Calculated properties

- Cd3Hg2Se2Te3 in Cm, +1.6% biaxial strain in the (001) plane: MACE-MPA-0 (machine-learned potential) mean atomic volume 35.1 Å³ per atom
- beta1-Cu3Al in Fm-3m: r2SCAN meta-GGA cell parameter a 5.785 Å, density 7.466 g/cm^3, ⟨d_NN⟩ 2.505 Å, d_min(Cu–first shell) 2.505 Å, longest Cu–X distance (X = first-shell neighbor) 2.505 Å; vs experiment: a = 5.84 Å (DO_3)
- NiAu2 in C2/m, at 16 GPa: r2SCAN meta-GGA mean atomic volume 14.1 Å³ per atom
- MnCo2Al in Pm-3m: DFT (PBEsol) (remark: doubtful: the average over energy may be far from the value at the Fermi level itself, and can even change the other way) electronic density of states near the Fermi level (within about 0.4 eV) 0.632 states/eV per atom
- Hf2PdSi2 in P4/mbm: r2SCAN meta-GGA cell parameter a 6.401 Å, length of lattice vector c 3.997 Å, density 10.54 g/cm^3, ⟨d_NN⟩ 2.512 Å
- Mg4SnSiO8 in P3m1: r2SCAN meta-GGA formation energy per atom -2.68 eV/atom
- CoPdSi2 in Pmc21: DFT (PBEsol) formation energy per atom -0.65 eV/atom
- Ti4IrCo in P4/mmm: SevenNet-0 (machine-learned potential) mean atomic volume 15.0 Å³ per atom
- Zr6OsNi in I4/mmm: r2SCAN meta-GGA formation energy per atom -0.25 eV/atom
- MgLuAg2 in P4/mmm: PET-OMat-S (machine-learned potential) (remark: without LO-TO splitting) top zone-centre optical mode 200 cm⁻¹
- Pb2SnSTe2 in I4/mmm, at 1.5 GPa: PET-MAD-S 1.6 (machine-learned potential) mean atomic volume 30.9 Å³ per atom
- Au3InBi in P3m1, +3% biaxial strain in the (0001) plane: DFT (PBEsol) (remark: doubtful) strain energy 14.85 meV/atom
- Sr2Zr2N5 in P4/mmm: DFT (PBEsol) lowest q = 0 optical phonon frequency ν_opt (minus sign if imaginary) 73.91 cm⁻¹
- MnFe4Pt3Pd4 in Pmmm: HSE12s (remark: not the ground state; doubtful: the run may have ended in a false, metastable or unconverged electronic or spin state) electronic density of states near the Fermi level (within about 0.4 eV) 0.321 states/eV per atom, spin polarization around the Fermi energy -31.65 %, maximum atom-resolved spin moment 4.410 μB
- TiSSe, isolated sheet, +4% uniaxial strain in its plane, at right angles to a shortest lattice vector, other dimensions held: DFT (PBEsol) uniaxial membrane stress (negative in compression) 2.795 N/m
- D019 Ti3Sn in P63/mmc, +2% biaxial strain in the (0001) plane, other dimensions held: r2SCAN meta-GGA strain energy 11.44 meV/atom, avg. in-plane stress (+ = tension) 5.378 GPa
- ScTiMn2Cu8Ga4 in I4/mmm: PET-OMat-S (machine-learned potential) mean atomic volume 13.7 Å³ per atom
- double perovskite strontium aluminum tantalate: r2SCAN meta-GGA photon energy at which the absorption coefficient reaches 10 μm⁻¹ 4.863 eV, reflectance R at λ = 589 nm 12.63 %, 589 nm refractive index 2.103, optical constant k at λ = 589 nm 0.000, 193 nm refractive index 1.638
- hcp Ru in P63/mmc, -0.75% uniaxial strain along [11-20]: OFR2 mean atomic volume 13.3 Å³ per atom; vs experiment: unstrained Ru (P63/mmc): volume = 13.55 Å³/atom (diffraction)
- Fe2CoPt2Ni3 in Pmmm, -2.25% uniaxial strain along [100], other dimensions held: DFT (PBEsol) ⟨d_NN⟩ 2.521 Å, d_min(Pt–first shell) 2.521 Å, longest Pt–X distance (X = first-shell neighbor) 2.583 Å
- ZrIrSn in P-62m: HSE06 hybrid DFT computed bandgap energy 0.00 eV
- BaZrPd2Sb2 in P-3m1, +3% biaxial strain in the (0001) plane, other dimensions held: MACE-MPA-0 (machine-learned potential) strain energy 20.75 meV/atom, avg. in-plane stress (+ = tension) 4.036 GPa
- Sr3FeRuO8 in R3m: r2SCAN meta-GGA (remark: doubtful) mean atomic volume 14.2 Å³ per atom
- Pt5Pd2Zn in I4/mmm, +2.4% biaxial strain in the (100) plane, other dimensions held: r2SCAN meta-GGA (remark: doubtful) strain energy 24.27 meV/atom
- Tl2CuCl2Br2 in I4/mmm, +2% biaxial strain in the (110) plane: r2SCAN meta-GGA electronic density of states near the Fermi level (within about 0.2 eV) 0.496 states/eV per atom, strain energy 3.249 meV/atom, avg. in-plane stress (+ = tension) 0.972 GPa
- ScAgTe2 in P3m1: HSE06 hybrid DFT mean atomic volume 29.3 Å³ per atom
- Nb2Co3 in I4/mmm: DFT (PBEsol) electronic density of states near the Fermi level (within about 0.2 eV) 0.891 states/eV per atom
- Li2Ti7Nb6O30 in P3, -4.5% uniaxial strain along [1-100], other dimensions held: LAK harmonic average of the effective mass of holes over crystal directions 2.769 m0
- Na2LiNiH6 in Fm-3m, at 6 GPa: AM05 electronic density of states near the Fermi level (within about 0.2 eV) 0.254 states/eV per atom
- Zr4RuPd in P4/mmm: PET-OMat-S (machine-learned potential) bulk elastic modulus 124 GPa
- Ta2PdNiSi4 in Pm: SCAN+rVV10 mean atomic volume 14.3 Å³ per atom
- Ba2I3Br in P-3m1: PET-MAD-S 1.6 (machine-learned potential) mean atomic volume 40.0 Å³ per atom